| Crystal | Space group | experiment | Theory | Result |
|---|---|---|---|---|
| Nb3Al5O12 | Cmcm | - | an independent-particle absorption spectrum (r2SCAN+rVV10, shifted to HSE06's gap) | calculated absorption onset offset E_onset − Eg 0.18 eV; birefringence value (Δn) at λ = 589 nm 1.152; n at 589 nm 2.79 |
| galena (lead(II) sulfide) | - | band gap = 0.41 eV (powder, diffuse reflectance) | DFT-HSE06 | calculated energy band gap 0.84 eV |